At the r²SCAN-L level, Hf substituting for Sc (next to 2 In and 10 Sc) in Sc7In in Fm-3m (1 in 28) (remark: doubtful: the average over energy may be far from the value at the Fermi level itself, and can even change the other way) shows a DOS within ~0.4 eV of E_F of 1.508 states/eV per atom.

At the HSE06 level, a (11-20)-oriented surface of Ca2BiSb in R3m, no. 160 (4.9 Å thick layer) shows an electron affinity χ of 3.42 eV.

According to HSE06, a (001)-oriented surface of Ca4In2O in I4_1/amd, no. 141 (6.8 Å thick layer) has a calculated energy band gap of 0.00 eV.

At the PBEsol level, FeIr2 in P-3m1, no. 164 shows a magnetization M of 0.78 Bohr magnetons per atom.

According to MACE-MPA-0 (machine-learned potential), Rh2Si in Pnma has a volume of 13.4 Å^3/atom.

At the HSE06 level, silicon at the gallium position (next to 1 P and 3 Sb) in Ga8P3As2Sb3 in P3m1, no. 156 (on 1 of 24 sublattice sites) shows a calculated energy gap between occupied and unoccupied states of 0.000 eV.

According to WC, Ge substituting for O (site 1 of 3) in Ta2O5 in Pmmn (10% Ge) has a largest atomic spin magnetic moment of 0.001 μB.

Experiment gives bulk AsP (alloy, Cmce) a band gap of 0.23 eV (FTIR absorption). At the HISS level, a sheet of AsP in P3m1, no. 156 (layer count 4) shows a calculated lowest direct band-gap energy E_dir of 1.657 eV.